First-principles data

* NaLaPI in P4/mmm, #123, fixed NaLaAsI cell: HSE computed smallest direct gap 0.831 eV
* CSi₂ in C2/m, #12: GGA-PBEsol computed band gap 0.0 eV
* platinum nickel aluminum arsenide PtNiAlAs in Pmn2₁, #31: revPBE density of states within about 0.2 eV of the Fermi level 0.319 states/eV per atom
* rock-salt LiCl in Fm-3m: GW (G0W0@LDA) computed smallest direct gap 9.238 eV [experiment: band gap 9.4 eV]
* ordered Ge₀.₅Si₀.₅O₂ in C222₁, #20: SevenNet-0 (machine-learned potential) volume 16 Å³/atom
* ScBN₂ in Pna2₁, #33: GGA-PBE density 3.746 g/cm³, mean distance to the nearest neighbour 1.697 Å, lattice constant a 5.003 Å, lattice constant b 6.410 Å, lattice constant c 4.632 Å, mean distance from the B site to its 4 nearest neighbours 1.612 Å
* TiPtSi in F-43m: GGA-PBEsol (remark: without LO-TO splitting) highest zone-center phonon 295 cm-1
* ordered Cd₀.₅Zn₀.₅S in P3m1, #156, -2.4% [11̄00] uniaxial strain: Stillinger-Weber (force field) energy relative to the unstrained cell 4.381 meV/atom, uniaxial stress, positive in tension -2.568 GPa
* SiO2 in P6222, +2% uniaxial strain along [0001], other dimensions held: GGA-PBEsol (remark: doubtful) hole mass (harmonic mean over directions) 2.826 m_e
* Au7In3Sn2Bi3 in P3m1: rev-vdW-DF2 computed band gap 0.0 eV
* HfGeO₄ (hafnium germanate) in Pmmn, #59: MACE-MPA-0 (machine-learned potential) (remark: doubtful: it relaxed to a cell whose proportions differ from the given one's by over 8%) formation energy -2.5 eV/atom
* iron bismuth oxide FeBi₂O₄ in P4/ncc, #130: r²SCAN largest spin moment on one atom 3.640 μB
* ordered GeZnSe₀.₅Te₁.₅ in P4/mmm, #123: GGA-PBE volume 24 Å³/atom
* In₂NP in Cm, #8: GGA-PBEsol volume 20 Å³/atom
* Li₉P₂N in R3̄m, #166, biaxially strained by -1.5% in the (101̄0) plane: optB86b-vdW (remark: doubtful) electron effective mass 0.37 m_e
* wurtzite cuprous chloride: PET-OMat-S (machine-learned potential) bulk modulus 51 GPa [experiment: CuCl (F-43m): bulk modulus 38.1 GPa (powder, high-pressure neutron diffraction)]